compound, space group, case, functional, remark, result, lab value
CoO5SrY2, Immm, "AFM, alternating (001) planes", hybrid DFT (HSE06), -, net magnetic moment 0.00 μB/atom, -
YScO3 (yttrium scandate), P63/mmc, -, DFT (PBEsol), -, bulk modulus 163 GPa, -
AlInNSb, R3m, "+2% equibiaxial strain in (0001), other strain components zero", DFT (r2SCAN), doubtful, mean Fermi velocity 4.459 10⁵ m/s, -
RbLiTa2O6, R32, on the lattice of KLiTa2O6, LAK, -, computed band gap 3.09 eV, -
NiRu5, P-3m1, -, SevenNet-l3i5 (machine-learned potential), without LO-TO splitting, highest zone-center phonon frequency 251 cm-1, -
AlAs (aluminum arsenide), -, at 4 gigapascals, PBEsol0, -, computed band gap 2.64 eV, AlAs (F-43m) at ambient pressure: band gap = 2.16 eV
FePd (iron palladium), Pm-3m, -, EAM (force field), not the ground state, volume 13.1 Å³/atom, -
ordered ZnS0.8Se0.2, R3m, -, DFT (PBEsol), -, lattice constant a 3.824 Å; lattice constant c 46.97 Å; density 4.472 g/cm³; mean distance to the nearest neighbour 2.330 Å; shortest distance from Zn to its first shell of neighbours 2.315 Å; longest distance from Zn to its first shell of neighbours 2.437 Å, -
tetragonal strontium nickel tungstate, -, -, PBE+U, -, volume 12.8 Å³/atom, volume = 12.22 Å³/atom (diffraction)
Al7P4As3, Cm, -, DFT (r2SCAN), doubtful: it includes the strain energy of another functional's geometry, formation energy -0.70 eV/atom, -
tetragonal tungstic oxide, P4/nmm, (100) plane strained biaxially by -1.5%, DFT (r2SCAN), doubtful, mean electron effective mass 0.27 m_e, "unstrained WO3 (P21/c): electron mass = 0.9 m_e (298 K, approximate value)"
Fe2HoSn2, I4/mmm, using the HoRu2Sn2 cell parameters, DFT (PBEsol), -, density of states within about 0.2 eV of the Fermi level 1.976 states/eV per atom; spin polarisation near the Fermi level -73.22 %; largest spin moment on one atom 3.504 μB, -